DFT results

r2SCAN+U gives MgCoTeO6 in P-31c a volume of 10.5 Å³/atom.

r2SCAN+U gives Ca3Ni2O7 in Cmc21 a volume of 10.9 Å³/atom.

r2SCAN+rVV10 predicts that Ir(SO4)2 in C2/m has a volume of 12.8 Å³/atom.

r²SCAN gives MnAlCr4S8 in F-43m a volume of 18.1 Å³/atom.

r2SCAN+rVV10 gives Ag2HgSnSe2S2 in C2 a volume of 25.7 Å³/atom.

r²SCAN predicts that Na3GaS3 in P21/c has a volume of 22.4 Å³/atom.

r2SCAN+rVV10 gives Ga2Se3 (digallium triselenide) in I41md a volume of 27.4 Å³/atom. Measurements on Ga2Se3 (Cc) find a volume of 24.56 Å³/atom (diffraction).

r2SCAN+U gives Cr3BO6 in Pnma a volume of 9.2 Å³/atom. When Cr3BO6 (Pnma) is measured, the volume is 9.14 Å³/atom (diffraction).

r2SCAN+rVV10 gives Ag2ReCl6 (silver hexachlororhenate) in R-3 a volume of 22.5 Å³/atom. When it is measured, the volume is 23.19 Å³/atom (293 K, diffraction).

r²SCAN gives L12 TiRh3 a volume of 13.9 Å³/atom. Experiment gives it a volume of 13.96 Å³/atom (diffraction).

r²SCAN predicts that KInP2S7 in C2 has a volume of 25.6 Å³/atom. In the lab, KInP2S7 (C2) shows a volume of 24.74 Å³/atom (diffraction).

r²SCAN gives SrPtO3 in Cmcm a volume of 12.5 Å³/atom.

r2SCAN+rVV10 gives Cs2TlNbS4 in C2/m a volume of 33.4 Å³/atom.

r²SCAN gives LiCo5S8 in F-43m a volume of 15.3 Å³/atom.

r²SCAN predicts that Li2TeO4 in P4122 has a volume of 10.8 Å³/atom. Measurements on Li2TeO4 (P4122) find a volume of 10.82 Å³/atom (diffraction).

r2SCAN+U predicts that La3MoO7 in Pmn21 has a volume of 14.9 Å³/atom.